Within DFT (PBEsol), a neutral Tl vacancy (V_{Tl}) in Cl₆LiSbTl₂ (space group C2/m) (pure-element reservoirs, 30-atom supercell) is found to have an energy of formation of 2.1 eV.
Ge₂S₂Sb₂Te₃ (space group Cm) was studied in r2SCAN+rVV10, where its theoretical energy band gap equals 0.5 eV.
As measured, undoped MgGeP2 (sphalerite, F-43m) has a band gap of 2.0 eV. Within HISS, a Mn-on-Ge substitution (Mn_{Ge}) in magnesium germanium phosphide (MgGeP₂) (space group I4̄2d) (sublattice concentration 1/8) is found to have a theoretical max. energy gap near EF of 1.238 eV, a theoretical electronic gap between occupied and empty levels of 0.000 eV, a net μ_spin per cell of 3 μ_B and a maximum spin magnetic moment on a single atom of 3.804 μ_B.
Within HSE06 hybrid DFT, a (101̄0) slab of Al₃Hf₃NiPt₂ (space group P6̄2m) (18.3 Å slab) is found to have a WF of 4.1 eV.
A Bi-on-Si substitution (Bi_{Si}) in Si₂TaZr₂ (space group P4/mbm) (12.5% Bi doping) was studied in HSE06 hybrid DFT (remark: doubtful: the average over energy may be far from the value at the Fermi level itself, and can even change the other way), where its electronic DOS in a window of about ±0.4 eV centered on the Fermi energy equals 0.307 states/eV per atom.
B20 nickel monosilicide (space group P2₁3) was studied in HSEsol, where its electronic DOS in a window of about ±0.4 eV centered on the Fermi energy equals 0.250 states/eV per atom.
Within r2SCAN+D3(BJ), a Si-on-P substitution (Si_{P}) (site 2 of 2) in Al₆As₃GaP₄ (space group Imm2) (sublattice concentration 1/8) is found to have a ΔE_sub of 2.9 eV.
A (100) slab of Ag₇Al₃ (space group P1̄) (7.8 Å slab) was studied in r2SCAN meta-GGA (remark: doubtful), where its electronic DOS in a window of about ±0.2 eV centered on the Fermi energy equals 0.259 states/eV per atom.
Within r2SCAN meta-GGA, a neutral Ti vacancy in TiCoPtAl (space group R3m) (32-atom cell) is found to have a mean outward relaxation of the nearest neighbours around the defect of 0.007 angstrom and a maximum atomic displacement in the host lattice of 0.055 angstrom.
Within DFT (PBEsol), a C-on-Ge substitution (C_{Ge}) (site 5 of 5) in Ge₅Si₄Sn₃ (space group Cm) (sublattice concentration 1/15) (remark: doubtful) is found to have a ΔE_sub of 1.9 eV.
Within PET-OMat-S (machine-learned potential), Co₈Ni₄PdPt₃ (space group P3m1) is found to have a Debye temperature (elastic) of 398.2 K.
Within HSE06+D3(BJ), an isolated sheet of Sb₃Se₈V (space group R3̄m) (thickness 1 layer) (remark: doubtful: it includes the strain energy of another functional's geometry) is found to have an E_f of -0.2 eV/atom.
TiVO4 (space group C2221) was studied in DFT (PBEsol), where its total magnetic moment per atom equals 0.2 μ_B/atom.
A Li-on-Mo substitution (Li_{Mo}) in molybdenite (molybdenum disulfide) (space group P6₃/mmc) (sublattice concentration 1/8) was studied in r2SCAN meta-GGA (remark: doubtful: it includes the strain energy of another functional's geometry), where its ΔE_sub equals 4.6 eV.
Measurements on Pd3Ta (I4/mmm) find a formation enthalpy of -0.3742 eV/atom (direct synthesis calorimetry at 1473 K). Pd₃Ta (space group P6₃/mmc) was studied in r2SCAN meta-GGA, where its E_f equals -0.4 eV/atom.
An isolated sheet of Ga₄In₂S₃Te₃ (space group Cm) (thickness 1 layer) was studied in r2SCAN+D3(BJ)-ATM, where its cleavage energy Ecl equals 0.2 J/m².